Mn1 Pt1 [P4/mmm, no. 123] (+0.75% biaxial strain in the (110) plane) was studied in optB88-vdW, where its calculated band gap equals 0.0 eV. In experiments on unstrained Mn1 Pt1 (P4/mmm), the band gap is 0 eV (metallic, no gap). Al1 Hf2 Ta1 [P4/mmm, no. 123] was studied in GGA-PBEsol, where its bulk modulus equals 135 GPa. Within r2SCAN meta-GGA, Ir1 Ni1 Rh1 W1 [I-4m2, no. 119] is found to have a formation energy of -0.2 eV per atom. NiWO4 [P2/c] (+1.5% biaxial strain in the (100) plane) was studied in HSE06 hybrid DFT (remark: not the ground state), where its lowest optical phonon at the zone centre (negative if imaginary) equals 89.92 cm⁻¹. Pt2 S5 Se1 V1 [P3m1, no. 156] was studied in TM (remark: doubtful: it includes the strain energy of another functional's geometry), where its formation energy equals -0.5 eV per atom. Ge1 Si3 Sn2 [P3m1, no. 156] was studied in PET-OMat-S (machine-learned potential) (remark: without LO-TO splitting), where its highest zone-center phonon equals 443 cm⁻¹. Al1 Ba1 Cu1 Si2 [I-4m2, no. 119] (+0.8% uniaxial strain along [001]) was studied in r2SCAN meta-GGA, where its lowest optical phonon at the zone centre (negative if imaginary) equals 33.29 cm⁻¹. GeS<sub>2</sub> (germanium disulfide) [Pna2<sub>1</sub>, no. 33] was studied in DSH, where its calculated smallest direct gap equals 4.207 eV. Cu1 Ir1 Sn4 [P4/mmm, no. 123] was studied in r2SCAN meta-GGA, where its resistivity from phonons at 300 K (in the basal plane) equals 20.83 μΩ cm, its resistivity from phonons at 300 K (along c) equals 13.99 μΩ cm, its electron-phonon coupling constant λ equals 0.387 and its electrons' mean free path at 300 K equals 10.01 nm. Ba6 S3 Se1 Te2 [C2, no. 5] was studied in PET-OMat-S (machine-learned potential), where its bulk modulus equals 34 GPa. Within GGA-PBEsol, Lu1 Ni4 Sn1 [Cmmm, no. 65] is found to have a volume of 14 Å³ per atom. Measurements on Lu1 Ni4 Sn1 (F-43m) find a volume of 14.18 Å³/atom (diffraction). Within DFT-LDA, Hf2 N1 Zr1 [Immm, no. 71] (on the lattice of Hf2TiN) is found to have a density of states within about 0.2 eV of the Fermi level of 0.662 states/eV per atom and a mean Fermi velocity of 3.651 10⁵ m/s. ordered Mg<sub>0.25</sub>Zn<sub>0.75</sub>Se [Pmm2, no. 25] was studied in r2SCAN meta-GGA, where its electron effective mass equals 0.15 electron masses. Within GGA-PBEsol, Al2 B1 P3 [Imm2, no. 44] (+1.5% biaxial strain in the (001) plane) is found to have a lattice constant a of 3.638 Å, a lattice constant b of 11.10 Å, a lattice constant c of 5.184 Å, a density of 2.502 g/cm³, a mean distance to the nearest neighbour of 2.124 Å and a shortest distance from Al to its first shell of neighbours of 2.339 Å. Within r²SCAN+D3(BJ), Ir1 Li1 Sn1 Zr1 [F-43m, no. 216] is found to have an electron effective mass of 0.53 electron masses. Within r²SCAN+D3(BJ), In1 Se3 Y1 [R3m, no. 160] is found to have a volume of 29 Å³ per atom. Within r2SCAN meta-GGA, Co1 Ni1 Zr2 [P2<sub>1</sub>/m, no. 11] is found to have a shortest distance from Co to its first shell of neighbours of 2.615 Å and a longest distance from Co to its first shell of neighbours of 2.798 Å. Cl2 F4 Rb2 Zr1 [C2/m, no. 12] (on the lattice of Rb2TiF4Cl2) was studied in r2SCAN meta-GGA, where its lowest optical phonon at the zone centre (negative if imaginary) equals 17.41 cm⁻¹, its mean electronic relative permittivity equals 2.417 and its long-wavelength refractive index (mean over directions) equals 1.555. CdBe7S5Se3 [P3m1] (+0.5% biaxial strain in the (0001) plane) was studied in GGA-PBEsol, where its static dielectric constant equals 8. Within r2SCAN meta-GGA, ZrTa2Mo6 [P-31m] is found to have a volume of 17 Å³ per atom. Within GGA-PBEsol, NiCN2 [R-3m] (-4.5% biaxial strain in the (0001) plane) is found to have a magnetic moment of 0.0 μB per atom. Hf1 In1 Se2 [R-3m, no. 166] was studied in GGA-PBEsol, where its elastic constant C13 equals 8.54 GPa, its elastic constant C33 equals 88.47 GPa, its elastic constant C44 equals 0.90 GPa, its Drude plasma energy (mean over directions) equals 4.286 eV, its Drude plasma energy (in the basal plane) equals 4.955 eV and its Drude plasma energy (along c) equals 2.448 eV. Within r2SCAN meta-GGA, ordered Sr<sub>0.5</sub>Ca<sub>0.5</sub>Te [R-3m, no. 166] is found to have a bulk modulus of 37 GPa. Within GGA-PBEsol, Al3 Co1 Ti2 [R-3m, no. 166] is found to have a lowest optical phonon at the zone centre (negative if imaginary) of 104.8 cm⁻¹.